Calculated properties

Calculations on TaVO5 (Pm) with DFT (PBE) yield a calculated electronic band gap of 0.8 eV. Experimentally, unstrained LaIr3 (R-3m) has a band gap of 0 eV (a metal, no gap). With DFT (PBE), we obtain for rhombohedral intermetallic LaIr3 (R-3m, No. 166) (under biaxial strain of +1.6% in the (0001) plane) a calculated electronic band gap of 0.0 eV. Calculations on InGa3Al2N6 (P3m1) (-2.4% biaxial strain in the (0001) plane) with HSE06@PBE yield a calculated electronic band gap of 1.9 eV. With GW (G0W0@PBE), we obtain for HfNiSi (F-43m) a calculated electronic band gap of 1.3 eV. With r2SCAN meta-GGA, we obtain for WTi3Si3Ge (Pm) (+1.2% biaxial strain in the (001) plane) a calculated electronic band gap of 0.0 eV. Experiment gives BP (F-43m) a band gap of 2.0 eV (300 K). Calculations on wurtzite BP with PBE+D3(BJ) yield a calculated electronic band gap of 1.1 eV. With HSE06@PBE, we obtain for tetragonal magnesium tin oxide MgSnO2 (P4mm, No. 99) a calculated electronic band gap of 2.4 eV. When Ba2BiTaO6 (R-3) is measured, the band gap is 3.2 eV (film, 40 nm, optical absorption). Calculations on Ba2BiTaO6 (C2/m) with HSE06@PBE yield a calculated electronic band gap of 3.7 eV.